N12 gives tetragonal Ag2LuO4 (I41/a, tetragonal) (lattice parameters set to LuCu2O4 values) (remark: doubtful: the cells may be in different spin or electronic states, so their differences needn't come from the stated change) a D(E) averaged from about 0.4 eV below to about 0.4 eV above EF of 0.498 states/eV per atom. DFT-PBEsol gives orthorhombic AgCuGeHgSe4 (Ama2, orthorhombic) a D(E) averaged from about 0.4 eV below to about 0.4 eV above EF of 0.392 states/eV per atom. In the lab, unstrained PtV3 (Pm-3n) shows a volume of 13.89 Å³/atom (diffraction). MEAM (force field) predicts that Cr3Si-type PtV3 (+2% isotropic strain within the (001) plane) has a volume of 14.3 Å³ per atom. PET-OMat-S (machine-learned potential) predicts that monoclinic Li3Pd7 (C2/m, monoclinic) has a volume of 14.6 Å³ per atom. DFT-HSE06 gives monoclinic CoHf3PdSi4 (Cm, monoclinic) a D(E) averaged from about 0.2 eV below to about 0.2 eV above EF of 0.328 states/eV per atom. MACE-MPA-0 (machine-learned potential) predicts that Ca4TaNbO9 (P3c1) (remark: without LO-TO splitting) has a highest-frequency Γ mode without LO–TO splitting of 727 1/cm. PET-OMat-S (machine-learned potential) predicts that SrCaIrPtSn4 (Amm2) has a volume of 24.3 Å³ per atom. When unstrained FeSi (cubic FeSi (B20), P213) is measured, the smallest direct gap is 0.07 eV (single crystal, 7 K, spectroscopic ellipsometry). GLLB-SC predicts that B20 FeSi (-1.5% strain applied along the [110] axis) has a computed direct band gap of 0.387 eV.